First-principles data

Formula  Space group  Case  Method  V/N [Å³ per atom]  measured
Pb2NbMoS4  #187  -  vdW-DF3-opt2  21.6  -
SrGe2O5  #2  -  DFT (r2SCAN)  12.0  -
pyrophyllite (AlSi2O5(OH))  #2  -  r²SCAN+rVV10  10.4  -
Tl4GeO4  #82  -  DFT (r2SCAN)  22.4  -
Rb2Ga2Sb2O7  #164  -  DFT (r2SCAN)  19.1  -
TaNbN2I2  Pmm2  -  r²SCAN+rVV10  21.9  -
Rb3BN2  C2/c  -  DFT (r2SCAN)  21.6  -
ZnCl2  Pna21  -  DFT (r2SCAN)  25.8  ZnCl2 (P21/c): volume = 25.10 Å³/atom (diffraction)
Cs2LiTaS4  #70  -  DFT (r2SCAN)  33.0  -
ZrPO3N  #46  -  r²SCAN+D4  10.8  -
Er2NiSn6  #65  -  DFT (r2SCAN)  23.8  -
Sr2PbO3  #5  -  DFT (r2SCAN)  17.5  -
Sr3Hg2  #127  -  r²SCAN+rVV10  35.5  -
RbGaH4  #141  -  DFT (r2SCAN)  16.3  -
Cu3NbTeSe3  R3m  -  DFT (r2SCAN)  23.6  -
HfAsI  P21/m  no spin  r²SCAN+D4  30.6  -